Sr3Hg in Pnma, No. 62 | PBE | formation energy per atom: -0.29 eV/atom
RaNiO2 in Cmcm | r²SCAN+U | calculated bandgap: 2.09 eV
Ag2BiO3 in Pnn2, No. 34 | r2SCAN | ρ: 8.60 g/cm3 | formation energy ΔE_cp relative to the most competing phases: -3 meV per atom | energy of cohesion: 3.40 eV/atom
NaFeS2 in R3, No. 146 | r2SCAN | volume per atom: 26.4 Å^3/atom; vs measured: NaFeS2 (I222): volume = 22.84 Å³/atom (diffraction)